Computed values

We ran HSE06 on Ga2SiS in I-42d, no. 122 and found that its calculated smallest direct gap is 2.269 eV.
When Sr3Sn2O7 in Cmmm, no. 65 is calculated with r2SCAN, the volume is 14.5 Å³/atom. Measurements on Sr3Sn2O7 (Cmcm) find a volume of 14.12 Å³/atom (diffraction).
We ran PET-OMat-S+D3(BJ) (machine-learned potential) on HgZn3S3Se in R3m, no. 160 (remark: without LO-TO splitting) and found that its top optical phonon is 301 cm-1.
When Mg2PbSiSb4 in I-4, no. 82 (+1.6% biaxial (001) strain at constant perpendicular cell length) is calculated with optB88-vdW, the energy relative to the unstrained cell is 4.320 meV/atom and the mean in-plane stress, positive in tension is 1.240 GPa.